Computed values

Calculations on SnGe$_2$SeTe$_2$ (P-3m1, #164) ((11-20) plane strained biaxially by +3%) with DFT (PBEsol) yield a density of states within about 0.2 eV of the Fermi level of 0.043 states/eV per atom, an energy relative to the unstrained cell of 15.58 meV/atom and a mean in-plane stress, positive in tension of 3.105 GPa.
Calculations on Co7Ni (I4/mmm) (on the lattice of Co7Ir) with DFT (PBEsol) (remark: doubtful: it relaxed to a cell whose proportions differ from the given one's by over 8%) yield a net moment of 1.60 μB per atom.
With r2SCAN meta-GGA, we obtain for ZnAg$_2$SiSe$_2$Te$_2$ (C2, #5) (-2% strain applied along the [100] axis) a longest distance from Ag to its first shell of neighbours of 2.759 Å and a mean transverse strain of 0.782 %.
With DFT (PBEsol), we obtain for HfAgBaLiS$_4$ (P-42c, #112) a mean electron mass of 0.71 electron masses.
Calculations on cubic potassium hexachlororhenate(IV) with HSE12 (remark: not the ground state) yield an onset of strong absorption (10 per μm) of 4.996 eV, a reflectance at 589 nm of 8.434 %, a refractive index at 589 nm of 1.819, an extinction coefficient at 589 nm of 0.000, a refractive index at 193 nm of 1.818 and an extinction coefficient at 193 nm of 0.129.
With r2SCAN meta-GGA, we obtain for AlNiTa$_6$ (Pm-3, #200) a Poisson's ratio (Hill average) of 0.305, a longitudinal speed of sound in a polycrystal of 4.689 km/s, a transverse speed of sound in a polycrystal of 2.485 km/s and an elastic Debye temperature of 323.0 K.
With DFT (PBEsol), we obtain for Al$_4$Ni$_3$Co (Pmmm, #47) ((100) plane strained biaxially by +2%) a density of states within about 0.2 eV of the Fermi level of 0.474 states/eV per atom and a mean in-plane stress, positive in tension of 4.345 GPa.
Calculations on Al$_2$Cu$_2$FeMnTi$_2$ (P-4m2, #115) with DFT (PBEsol) yield a net moment of 0.02 μB per atom.
With DFT-LDA, we obtain for TlGaFe$_6$ (P4/mmm, #123) ((001) plane strained biaxially by +1.5%) an energy relative to the unstrained cell of 2.192 meV/atom and a mean in-plane stress, positive in tension of 1.879 GPa.
With HSE06 hybrid DFT, we obtain for Sn$_6$CoPd (R-3, #148) a density of states within about 0.2 eV of the Fermi level of 0.448 states/eV per atom.
Calculations on Zn$_4$RuY (F-43m, #216) with HSE06 hybrid DFT yield an energy of formation of -0.32 eV per atom.
With LDA (VWN), we obtain for Ga$_2$Cu$_4$TiSc (P4/mmm, #123) a theoretical band gap of 0.00 eV.
In experiments on C8H8Br4 (P21/c) at ambient pressure, the volume is 13.40 Å³/atom (173 K, diffraction). With HSE06+D3(BJ), we obtain for C$_8$H$_8$Br$_4$ (P2$_1$/c, #14) (at a pressure of 0.5 GPa) a volume of 12.6 Å³ per atom.
Calculations on CoRuMo (Amm2, #38) with DFT (PBEsol) yield an energy of formation of 0.03 eV per atom.
Calculations on BeAg2PbS4 (I-42m) with DFT-LDA yield a density of states within about 0.2 eV of the Fermi level of 0.327 states/eV per atom.
Calculations on Ga$_5$PAs$_3$Sb (Imm2, #44) with DFT (PBEsol) yield an energy of formation of -0.27 eV per atom.
Calculations on KNp2Te6 (Immm) (+3% biaxial strain in the (001) plane) with DFT-LDA (remark: doubtful: the k-mesh, or the interpolation on it, may be too coarse) yield a net moment of 0.70 μB per atom.
Calculations on Au2AlGaSSe3 (P1) (on the lattice of Ag2AlGaSSe3) with r2SCAN meta-GGA yield a bulk modulus of 38 GPa.
Measurements on unstrained Hf3N4 (I-43d) find a volume of 10.75 Å³/atom (diffraction). With HSE06 hybrid DFT, we obtain for cubic Hf3N4 (I-43d) (+2.4% uniaxial strain along [111]) a volume of 10.9 Å³ per atom.
With DD-PBE0, we obtain for MgCaPH (R-3m, #166) ((0001) plane strained biaxially by -1%) a theoretical smallest direct gap of 3.159 eV.
With PET-OMat-S (machine-learned potential), we obtain for W$_2$Te (C2/m, #12) a volume of 19.9 Å³ per atom.
With r2SCAN meta-GGA, we obtain for GaSeTe (P1) (remark: doubtful) a static permittivity of 17.0.
Calculations on Al$_3$Co$_2$Fe (I4/mmm, #139) (ordering with I4/mmm symmetry, 67% of pairs unlike) with DFT (PBEsol) yield a theoretical band gap of 0.00 eV.
With PBE+U, we obtain for Re$_2$FeBa$_4$O$_{12}$ (C2/m, #12) a lattice constant a of 9.956 Å, a lattice constant b of 5.819 Å, a lattice constant c of 9.982 Å and a β of the conventional cell of 109.9 °.